Calculated properties

With PET-OMAD-S (machine-learned potential), we obtain for orthorhombic Mo6Ti (No. 69) an enthalpy of formation of -0.03 eV/atom. Calculations on Ag4Co (Ibam) (+1.5% uniaxial strain along [100]) with r2SCAN yield a cell volume per atom of 16.6 Å³ per atom. Calculations on hexagonal Sn8Ni (No. 189) with HSE06 yield an enthalpy of formation of 0.07 eV/atom. With SCAN+rVV10, we obtain for tetragonal ZnCdMg2Te4 (No. 121) an effective mass of electrons of 0.15 m0. With PBEsol, we obtain for Co3Pt (P-6m2) a net magnetic moment μ of 1.33 Bohr magnetons per atom. Calculations on tetragonal Ir2Mo3 (No. 123) with PET-OMAD-S (machine-learned potential) yield a VRH shear modulus G of 97.52 GPa, a Young's modulus (Voigt–Reuss–Hill average) of 262.8 GPa, an elastic stiffness constant C11 of 545.2 GPa, an elastic stiffness constant C12 of 110.4 GPa, an elastic stiffness constant C13 of 206.9 GPa and an elastic stiffness constant C33 of 443.9 GPa. With HSE06, we obtain for trigonal Be5Hg3S7Se (No. 156) a calculated bandgap of 1.33 eV. Calculations on trigonal Sc4Sb2AsP (No. 164) with PBEsol yield a bulk modulus of 84 GPa. Calculations on trigonal PbGeSO6 (No. 149) with HSE06 yield an effective mass of electrons of 0.83 m0. With PET-OMAD-S+D3(BJ) (machine-learned potential), we obtain for monoclinic C38H22 (No. 14) a cell volume per atom of 9.9 Å³ per atom. Experiment gives C38H22 (P21/c) a volume of 10.64 Å³/atom (173 K, diffraction). Calculations on Co2AgAl4 (R-3m) (spins alternating (11-20) planes) with WC yield a N(E) within ~0.4 eV of E_F of 0.662 states/eV per atom and a max. atomic spin moment m_s of 0.000 Bohr magnetons. Calculations on orthorhombic InSb (No. 63) (external pressure of 1 GPa) with PBEsol yield a cell volume per atom of 26.5 Å³ per atom. In experiments on InSb (F-43m) at ambient pressure, the volume is 33.98 Å³/atom (diffraction).